Computed values

Crystal, Symmetry, Case, Method, Calculated band gap [eV], experimental value
lithium arsenide, "P63/mmc, hexagonal", -, GGA-PBEsol, 0.56, -
AsClTa, -, "free-standing 2D crystal, uniaxially strained by +3.2% along a shortest lattice vector", AM05, 0.00, -
InGaAl4As6, P3m1, on the lattice of InGaAl4P6, GGA-PBEsol, 0.61, -
BiCu, "R-3m, rhombohedral", keeping the CuIn lattice, rSCAN, 0.00, "unstrained BiCu (phase not stated): band gap 0 eV (a metal, no gap)"
AlInN2, "P3m1, trigonal", uniaxial strain ε = +1.5% along [0001], GW (G0W0 from PBE), 1.53, "Al0.5In0.5N (alloy, wurtzite, P63mc): optical gap 2.56 eV (film, sputtered on sapphire, degenerate n-type 10^20-10^21 cm-3, Burstein-Moss shifted)"
selenium, "P3121, trigonal", "[0001], [11-20] shear strain component = +2.4%", PBE+D3(BJ), 0.40, "unstrained Se (hexagonal selenium, P3121): band gap 1.8 eV (quoted experimental value)"
Li3SbTe4, "Pmm2, orthorhombic", -, GGA-PBE, 0.00, -
AlGa3O6, "Cm, monoclinic", -, DFT-LDA, 2.34, "Al0.5Ga1.5O3 (alloy, monoclinic beta, C2/m): band gap 5.15 eV (film, XPS energy loss onset)"